DFT results

- (010)-oriented MnPdTe₄ surface (space group C2/m), 4.0 Å slab: GGA-PBEsol average nearest-neighbor distance 2.546 Å, separation of the film's two opposite outermost atomic planes 2.238 Å, minimum nearest-neighbour distance 2.515 Å
- (100)-oriented RbSr₂BiO₅ surface (space group Immm), 8.5 Å slab: GGA-PBEsol electron affinity 3.1 eV
- (11-20)-oriented ilmenite-type zinc metastannate surface (space group R-3), 5.3 Å slab: HSE theoretical band-gap energy 3.1 eV; vs lab value: bulk ZnSnO3 (R-3): band gap = 3.7 eV (powder, optical absorption)
- Cu2O3 (space group Cmmm), neutral Cu vacancy (site 2 of 3), 30-atom cell, Cu-rich: GAM (remark: doubtful: it includes the strain energy of another functional's geometry) formation energy E_f 2.7 eV
- Sn2SiGe3 (space group I-4m2), neutral Ge-on-Sn antisite, 30-atom cell, from the pure elements: revTPSS (remark: doubtful: it includes the strain energy of another functional's geometry) formation energy E_f -0.1 eV
- Hf4MoPd3 (space group P4/mmm), (110) surface, 11.5 Å film: SOGGA average DOS within approximately ±0.2 eV of the Fermi level 1.005 states/eV per atom
- HfSnS₂SeTe (space group P1): r2SCAN+D3(BJ) average distance between Sn and its 6 nearest neighbours 2.721 Å
- VMn2As (space group Fm-3m), P substituting for As, 1 in 8: MACE-MPA-0 (machine-learned potential) energy of substitution -1.0 eV
- (001)-oriented Pd₈InGa₂ surface (space group Immm), 18.2 Å slab: PET-OMAD-S (machine-learned potential) surface energy 1.6 J/m²
- Pd4SiP (space group Fddd), Ge substituting for Si, 1 in 4: MACE-MPA-0 (machine-learned potential) energy of substitution 0.5 eV
- Ni₄ZnO₅ (space group C2/m), neutral O vacancy (next to 4 Ni and 2 Zn), supercell of 30 atoms: r²SCAN (remark: not the ground state) cell spin magnetic moment 22.07 μB, max. atomic spin moment m_s 1.681 μB
- AgCu2 (space group P-3m1), (11-20) surface, 5.4 Å film: HSE E_vac − E_F 4.1 eV
- ordered In₀.₂₅Ga₀.₇₅Se (space group Pmm2), Sb-for-Se substitution (site 2 of 4), 1-in-16 replacement: HSE06+D3(BJ) (remark: doubtful: it includes the strain energy of another functional's geometry) energy of substitution 2.5 eV
- (100)-oriented CrRh surface (space group Cmmm), 8.6 Å slab: vdW-DF-C09 (remark: doubtful: it includes the strain energy of another functional's geometry) surface energy 3.5 J/m²
- Sc₆Ru₅ (space group Immm): HSE average DOS within approximately ±0.4 eV of the Fermi level 0.423 states/eV per atom
- InGaB₂N₄ (space group I-42m), neutral B vacancy, supercell of 32 atoms: r²SCAN mean outward displacement of first-shell atoms from the defect site 0.414 Å, largest displacement magnitude among host-lattice atoms 0.414 Å
- Hf₃Rh₂In₃ (space group P31m): r²SCAN lattice parameter a 7.426 Å, lattice parameter c 3.280 Å
- TeO3 (space group R-3c), Mn substituting for Te, 12.5% Mn: GGA-PBEsol cell spin magnetic moment 1 μB, max. atomic spin moment m_s 1.123 μB
- Pt3Al (space group Pm-3m), Au substituting for Pt, 1 in 24: HSE energy of substitution 0.8 eV
- NbRu2Fe (space group P4/mmm), (110) surface, 8.8 Å film: HSE average DOS within approximately ±0.2 eV of the Fermi level 0.469 states/eV per atom, spin polarization near the Fermi level -5.96 %, max. atomic spin moment m_s 3.620 μB
- CdZn₂S₃ (space group P31m): BLYP+D3 (remark: doubtful: it includes the strain energy of another functional's geometry) E_f -1.0 eV per atom
- Ta₄Pt (space group I4/m): PET-OMAD-S (machine-learned potential) B_0 208 GPa
- (001)-oriented Y₂Pt₂In₃ surface (space group C2/m), 13.6 Å slab: HISS E_vac − E_F 4.1 eV
- (110)-oriented MoIr₂Al surface (space group P4/mmm), 4.0 Å slab: MS-PBEl theoretical band-gap energy 0.0 eV
- Pd5ZnP (space group P4/mmm), As substituting for P, 1 in 4: r²SCAN lattice parameter a 3.908 Å, lattice parameter c 6.825 Å, ⟨d_NN⟩ (dopant site, 8-fold coordination) 2.465 Å, volumetric strain based on volume per atom 1.129 %
- CsCl-type CsH (space group Pm-3m), (110) surface, 10.5 Å film: HSE ionization energy 3.4 eV
- (001)-oriented Na₅InO₄ surface (space group Pmmn), 10.9 Å slab: GGA-PBEsol surface energy 0.7 J/m²
- Mg₂ZrO₄ (space group I4₁/amd), Na-for-Mg substitution, 1-in-8 replacement: GGA-PBEsol energy of substitution 4.6 eV
- Zr₄SnS₈ (space group R-3m), Ta-for-Zr substitution (site 1 of 2), 1-in-8 replacement: rev-vdW-DF2 average DOS within approximately ±0.4 eV of the Fermi level 0.418 states/eV per atom
- RhNiCuGa, (110) film, about 8 Å thick, with Au for the outermost Cu: GGA-PBEsol (remark: doubtful) average DOS within approximately ±0.2 eV of the Fermi level 0.725 states/eV per atom
- Hf2ZrTaSi2 (space group Fmm2): r2SCAN+SOC theoretical band-gap energy 0.0 eV
- SrTaIr₂Al (space group I-4m2), Si-for-Al substitution, 1-in-5 replacement: MACE-MPA-0 (machine-learned potential) energy of substitution 0.0 eV